Al2As3Ga2Sb (space group P3m1), (4,4) superlattice
functional: PET-MAD-S 1.6 (machine-learned potential)
average volume per atom: 24.4 Å3/atom

alpha-BiFeO3
functional: PBE
remark: not the ground state
average volume per atom: 12.5 Å3/atom
lab value: volume 12.36 Å³/atom (296 K, diffraction)

Si2SnGe (space group Pmm2), 1 + 1 superlattice
functional: PBEsol
average volume per atom: 23.9 Å3/atom

GeS2SiZr2 (space group P-4m2)
functional: PBEsol
average volume per atom: 16.9 Å3/atom

AlN3Sc2 (space group Immm)
functional: PET-OMAD-S (machine-learned potential)
average volume per atom: 10.3 Å3/atom

Cd3SSeTe (space group Pmm2), (1,1) superlattice
functional: Stillinger-Weber (force field)
average volume per atom: 28.6 Å3/atom

CuAu-ordered GaAs0.5Sb0.5
functional: PBE+D3(BJ)
average volume per atom: 26.2 Å3/atom

C2HfN2Zr3 (space group Cmmm), (1,1) superlattice
functional: MACE-MPA-0 (machine-learned potential)
average volume per atom: 12.4 Å3/atom

Al2As3GaInSb (space group P1), (1,1) superlattice
functional: PET-MAD-S 1.6 (machine-learned potential)
average volume per atom: 25.7 Å3/atom

ordered Zn0.5Cd0.5S (space group Pmmn), (2,2) superlattice
functional: PBE
average volume per atom: 18.7 Å3/atom

BaHfO6SrZr (space group P4/mmm), (2,2) superlattice
functional: PBEsol
average volume per atom: 14.3 Å3/atom

beta-Si2Sr
functional: PBEsol
average volume per atom: 22.2 Å3/atom
lab value: volume 22.63 Å³/atom (diffraction)

Br6Cs2W (space group Fm-3m)
functional: r²SCAN
average volume per atom: 34.7 Å3/atom
lab value: volume 34.34 Å³/atom (diffraction)

GeS2Se2Zn2 (space group P-42m), (2,2) superlattice
functional: LDA
average volume per atom: 21.3 Å3/atom

BiO6Sc2Y (space group P-3m1), (1,1) superlattice
functional: MACE-MPA-0 (machine-learned potential)
average volume per atom: 14.4 Å3/atom

ordered Cd0.5Hg0.5Se (space group P3m1), (2,2) superlattice
functional: Stillinger-Weber (force field)
average volume per atom: 27.9 Å3/atom